Calculated properties

| Crystal | Symmetry | System | Functional | Remark | Result | lab value |
|---|---|---|---|---|---|---|
| Cs$_{2}$NaVO$_{4}$(0 1 0) slab | P2$_{1}$/m | film thickness 6.1 Å | PBEsol | - | E$_{surf}$ 0.27 J/m2 | - |
| BaVSn$_{2}$F$_{8}$(0 1 0) slab | P$\bar{1}$ | film thickness 16.5 Å | HISS | - | electron affinity (EA) 2.22 eV | - |
| Mg$_{2}$V$_{2}$O$_{7}$ | C2/m | - | PBEsol | - | average volume per atom 12.0 Å³/atom | Mg2V2O7 (P-1): volume = 12.13 Å³/atom (diffraction) |
| RhBiS$_{2}$ | R$\bar{3}$m | Cl$_{\mathrm{S}}$ center, 1-in-14 replacement | HSE06 | - | ΔE$_{sub}$ 0.19 eV | - |
| BiAs2SbSe2Te4 | Pm | - | HSE06+D3 | - | mass per unit volume 6.558 g/cm^3; mean distance to the closest neighbouring atom 2.758 Å; lattice constant a 7.229 Å; unit-cell edge length b 4.065 Å; lattice parameter c 19.95 Å; β (conventional cell) 97.18 degrees | - |
| CaMg8Rh4 | C2/m | neutral Rh interstitial, 26-atom cell | r2SCAN+D3(BJ) | - | mean density of states in a window of roughly ±0.4 eV centred on E$_{F}$ 0.491 states/eV per atom | - |
| Hf$_{2}$Ti$_{3}$VN$_{6}$ | Pm | B$_{\mathrm{N}}$ center (next to 2 Hf, 2 Ti and 2 V), 1-in-12 replacement | PBEsol | - | mean density of states in a window of roughly ±0.4 eV centred on E$_{F}$ 0.435 states/eV per atom; net spin magnetisation per cell 0.000 μ_B; largest atomic spin magnetic moment 0.000 μ_B | - |
| KCuO$_{2}$(1 0 0) slab | Cmcm | film thickness 6.7 Å | HSE06 | - | electron affinity (EA) 2.89 eV | - |
| Cu$_{2}$ZnI$_{4}$ | P$\bar{4}$2m | V$_{\mathrm{Zn}}$[0] center, 28-atom host supercell, chemical potentials taken from the elemental phases | PBEsol | - | formation energy E$_{f}$ 1.60 eV | - |
| CaIrSn(10$\bar{1}$0) slab | P$\bar{6}$2m | film thickness 6.2 Å | r2SCAN+SOC | - | mean density of states in a window of roughly ±0.2 eV centred on E$_{F}$ 0.324 states/eV per atom | - |
| LaIr$_{2}$Ga$_{2}$ | I4/mmm | La$_{\mathrm{Ga}}$[0] center, supercell of 25 atoms | HSE06 | - | mean density of states in a window of roughly ±0.4 eV centred on E$_{F}$ 0.327 states/eV per atom | - |
| MoWO$_{6}$ | P4mm | V$_{\mathrm{Mo}}$[0] center, supercell of 32 atoms | HSEsol | - | largest atomic spin magnetic moment 0.240 μ_B | - |
| Sc$_{2}$Ni$_{12}$P$_{7}$ | P$\bar{6}$ | - | MS1 | - | mean density of states in a window of roughly ±0.4 eV centred on E$_{F}$ 0.509 states/eV per atom | - |
| antifluorite Mg$_{2}$Ge | - | Ti$_{\mathrm{Mg}}$ center, 1-in-32 replacement | PBEsol+DMFT | - | largest local d moment surviving at long times in the paramagnet 1.757 μ_B; max. d-shell μ$_{inst}$ 2.240 μ_B | - |
| rock-salt CdS | - | As$_{\mathrm{Cd}}$ center, 1-in-27 replacement | r2SCAN | doubtful | ΔE$_{sub}$ 1.88 eV | - |
| Ga$_{3}$Al$_{2}$NP$_{4}$(0 1 0) slab | Cm | film thickness 3.7 Å | LDA | doubtful: it includes the strain energy of another functional's geometry | E$_{surf}$ 0.79 J/m2 | - |
| KZnP | - | slab cut parallel to the (11$\bar{2}$0) plane, around 10 Å in thickness, indices relative to the ordered structure's axes, outermost K exchanged for Na | PBEsol | - | ionisation energy 3.82 eV | - |
| SrSc$_{4}$Ni$_{5}$ | P4/mmm | - | MACE-MPA-0 (machine-learned potential) | - | G$_{H}$ 33.37 GPa; aggregate Young's modulus Y (VRH) 87.44 GPa; elastic stiffness constant C$_{11}$ 134.9 GPa; elastic stiffness constant C$_{12}$ 46.32 GPa; elastic stiffness constant C$_{13}$ 47.06 GPa; elastic stiffness constant C$_{33}$ 140.2 GPa | - |
| 4H-Ag | - | Ca$_{\mathrm{Ag}}$ center (site 2 of 2), 1-in-36 replacement | PBEsol | doubtful | ΔE$_{sub}$ -0.68 eV | - |
| Sc$_{4}$PtNi$_{2}$Au(10$\bar{1}$0) slab | R$\bar{3}$m | film thickness 5.3 Å | HSE06 | - | mean density of states in a window of roughly ±0.2 eV centred on E$_{F}$ 0.571 states/eV per atom | - |
| Sc$_{3}$ZnO | P6$_{3}$/m | C$_{\mathrm{O}}$ center, 1-in-6 replacement | PBEsol | - | ΔE$_{sub}$ 4.88 eV | - |
| Ce$_{4}$Rh$_{12}$Si | Im$\bar{3}$m | V$_{\mathrm{Rh}}$[0] center (12-fold site), supercell of 34 atoms | r2SCAN | - | average outward movement of the atoms coordinating the defect site -0.058 Å; maximum displacement of a host atom from its unrelaxed position 0.135 Å | - |
| WMoS$_{3}$Te | Pm | - | r2SCAN+D3(BJ) | doubtful | electron effective mass 0.67 m_0 | - |
| Al$_{3}$PO$_{7}$ | R3m | V$_{\mathrm{O}}$[0] center (3-fold site), supercell of 33 atoms | r2SCAN | - | average outward movement of the atoms coordinating the defect site -0.063 Å; maximum displacement of a host atom from its unrelaxed position 0.070 Å | - |
| Hf$_{4}$SnGe | P4/mcc | - | optPBE-vdW | - | mean density of states in a window of roughly ±0.4 eV centred on E$_{F}$ 0.492 states/eV per atom | - |
| Pb$_{2}$CdS$_{3}$ | Immm | - | HSE06 | - | theoretical E$_{g}$^dir 1.798 eV; directionally averaged hole effective mass (harmonic mean) 0.295 m_0 | - |
| V$_{6}$MoAl | Pm$\bar{3}$ | Vac$_{\mathrm{Al}}$[0] center, 32-atom host supercell, chemical potentials taken from the elemental phases | r2SCAN | - | formation energy E$_{f}$ 4.42 eV | - |
| SnSi$_{5}$C$_{2}$Ge$_{4}$ | P3m1 | V$_{\mathrm{C}}$[0] center (4-fold site), 36-atom host supercell, chemical potentials taken from the elemental phases | BLYP | doubtful: it includes the strain energy of another functional's geometry | formation energy E$_{f}$ 0.34 eV | - |
| Zr$_{6}$BiSb | Pm$\bar{3}$ | V$_{\mathrm{Sb}}$[0] center, 32-atom host supercell, chemical potentials taken from the elemental phases | PBEsol | - | formation energy E$_{f}$ 4.59 eV | - |
| Al$_{2}$Si$_{2}$O$_{7}$ | - | slab cut parallel to the (010) plane, approximately 12 Å thick, indexed in the unit cell of the ordered structure | PBEsol | - | theoretical E$_{g}$^dir 4.770 eV | - |
| Sc$_{4}$C$_{3}$ | I$\bar{4}$3d | La$_{\mathrm{Sc}}$ center, 1-in-16 replacement | r2SCAN | - | lattice constant a 7.325 Å; mean dopant–neighbour distance over the 3 closest atoms 2.489 Å; relative variation of the volume per atom 4.472 % | - |
| MgPtIn | I4mm | (100) surface, 8.7 Å film | r2SCAN+SOC | - | E$_{surf}$ 1.23 J/m2 | - |